First-principles data

formula	symmetry	system	functional	remark	result	measured
rhombohedral V₃NbTa₂	R3̄m, No. 166	-	LDA	-	DOS within ~0.4 eV of EF 1.148 states/eV per atom	-
YScAl2N4	P4mm	-	TM	-	V/N 11.0 Å³/atom	-
hexagonal Al₃AgY₃Si₂	P6̄2m, No. 189	-	PBEsol	without LO-TO splitting	maximum zone-center phonon frequency (no LO-TO splitting) 301 cm^-1	-
tetragonal GaAuSe₂	P4̄m2, No. 115	with the lattice vectors of AgGaSe₂	BEEF-vdW	without LO-TO splitting	maximum zone-center phonon frequency (no LO-TO splitting) 241 cm^-1	-
NaBrF2	P63/mmc	on the lattice of NaClF2	HSE06	-	theoretical minimum vertical band gap 3.134 eV	-
monoclinic SnY₂Se₄	C2/m, No. 12	-	r²SCAN	-	formation energy per atom -1.65 eV/atom	-
Cu2SiS3	Imm2	-	HSE06	-	theoretical VBM–CBM gap 1.15 eV	Cu2SiS3 (Cc): band gap = 2.56 eV (powder)
Zr2Si3	Fdd2	-	r²SCAN	-	V/N 16.5 Å³/atom	-
trigonal Pt₂SnSSe₅	P3m1, No. 156	-	optB88-vdW	-	formation energy per atom -0.35 eV/atom	-
orthorhombic I₄BrF₃	Imm2, No. 44	-	r²SCAN+D3(BJ)	-	harmonic average of the effective mass of holes over crystal directions 1.309 m_e; highest zone-center phonon frequency of the computed cell 434.0 cm^-1; mixing energy relative to IBr and IF in the Cmcm structure -12.72 meV/atom	-
FeCo2Sn4	I4/mmm	-	r²SCAN	doubtful	V/N 17.4 Å³/atom	-
trigonal CdCaO₂	P3₁21, No. 152	-	HSE06	-	theoretical minimum vertical band gap 2.985 eV; Voigt–Reuss–Hill shear modulus 25.03 GPa; VRH Young's modulus 68.94 GPa; stiffness matrix element C11 144.0 GPa; stiffness matrix element C12 95.19 GPa; stiffness matrix element C13 60.42 GPa	Cd0.5Ca0.5O (alloy, Fm-3m): optical gap = 2.83 eV
monoclinic AlLaTe₂	Pm, No. 6	-	HSE06	-	lowest zone-center optical phonon frequency (negative if imaginary) 76.73 cm^-1	-
Rb2MgH4	I4/mmm	on the lattice of Cs2MgH4	GW (G₀W₀@r²SCAN)	-	theoretical VBM–CBM gap 5.43 eV	-
Ti4CSb2N	P-3m1	-	mBEEF	-	V/N 14.4 Å³/atom	-
Cd2MnI2Cl4	C2/m	-	HSE06	-	magnetic moment per atom 0.56 μB/atom	-
Zn2Cd2SeS3	P1	-	DD-r²SCANH	-	theoretical minimum vertical band gap 2.578 eV	-
orthorhombic GaZn₂AuSr	Imm2, No. 44	with the lattice vectors of SrCuZn₂Ga	HSE12+SOC	-	DOS within ~0.2 eV of EF 0.377 states/eV per atom	-
orthorhombic AuKNaP	Ama2, No. 40	-	MACE-MPA-0 (machine-learned potential)	-	V/N 25.8 Å³/atom	-
rhombohedral Hg₅Cd₂Te₇	R3m, No. 160	-	r²SCAN	-	ρ 7.097 g/cm3; average nearest-neighbor distance 2.843 angstrom; lattice parameter a 4.649 angstrom; cell length c 79.53 angstrom; average of the 4 shortest interatomic distances from the Hg site 2.846 angstrom	-
monoclinic V₂CaO₆	C2/m, No. 12	-	r²SCAN	-	formation energy per atom -2.79 eV/atom	formation enthalpy = -2330 kJ/mol (298 K)
B3N2P	I-4m2	-0.8% uniaxial strain along [110]	GFN1-xTB (tight binding)	-	V/N 7.8 Å³/atom	-
tetragonal SnHg₂SiAs₄	I4̄, No. 82	(001) plane strained biaxially by -1%	PET-MAD-S 1.6 (machine-learned potential)	without LO-TO splitting	maximum zone-center phonon frequency (no LO-TO splitting) 357 cm^-1	-
orthorhombic Pt₂PdBaO₆	Cmmm, No. 65	-	MACE-MPA-0 (machine-learned potential)	-	V/N 13.4 Å³/atom	-
monoclinic Sc₂STeSe	P2/m, No. 10	-	rVV10	-	V/N 25.1 Å³/atom	-
hexagonal Zn₄HfAl	P6/mmm, No. 191	-	LDA	-	DOS within ~0.2 eV of EF 0.256 states/eV per atom	-
rhombohedral Al₅N₃P₂	R3m, No. 160	-	PET-MAD-S 1.6 (machine-learned potential)	-	Voigt–Reuss–Hill shear modulus 66.54 GPa; VRH Young's modulus 171.5 GPa; stiffness matrix element C11 214.0 GPa; stiffness matrix element C12 70.75 GPa; stiffness matrix element C13 88.84 GPa; stiffness matrix element C33 318.8 GPa	-
rhombohedral HgGeF₆	R3̄, No. 148	-	SCAN+rVV10	-	theoretical VBM–CBM gap 3.22 eV	-
rhombohedral WY₆O₁₂	R3̄, No. 148	-	r²SCAN	-	lattice parameter a 9.762 angstrom; cell length c 9.324 angstrom; ρ 5.886 g/cm3; average nearest-neighbor distance 2.093 angstrom; minimum first-shell distance around O 1.936 angstrom; longest center-to-vertex distance in the O coordination polyhedron 2.288 angstrom	a = 9.751, c = 9.332 Å (diffraction); WY6O12 (Fm-3m): density = 6000 kg/m³
cubic Al₂Pd	Fm3̄m, No. 225	-	r²SCAN	-	DOS within ~0.4 eV of EF 0.390 states/eV per atom	-
rhombohedral AlNiPdBa	R3m, No. 160	-	PBEsol	-	DOS within ~0.2 eV of EF 0.528 states/eV per atom; mean Fermi speed 4.346 10⁵ m/s; Voigt–Reuss–Hill shear modulus 23.63 GPa; VRH Young's modulus 62.37 GPa; stiffness matrix element C11 109.6 GPa; stiffness matrix element C12 45.85 GPa	-
monoclinic Ru₂Nb₂CN	Pm, No. 6	-	r²SCAN+SOC	-	DOS within ~0.2 eV of EF 0.549 states/eV per atom	-